When Si<sub>5</sub>Ge<sub>4</sub>Sn (Imm2, orthorhombic) (+2.4% [001] uniaxial strain) is calculated with DFT-HSE06, the V/N is 22.7 Å³/atom.
In the lab, unstrained Co2MnGe (Fm-3m) shows an ordered moment of 3.25 μB (for Mn, XMCD). We ran DFT (LDA) on Co<sub>2</sub>MnGe (Fm-3m, cubic) (ε<sub>biax</sub> = -1% in the (111) plane) and found that its average DOS within approximately ±0.2 eV of the Fermi level is 0.315 states/eV per atom, its avg. Fermi velocity v<sub>F</sub> is 5.112 10⁵ m/s, its spin polarization ratio near the Fermi energy is 93.67 % and its largest local spin magnetic moment μ<sub>spin</sub> is 3.218 μB.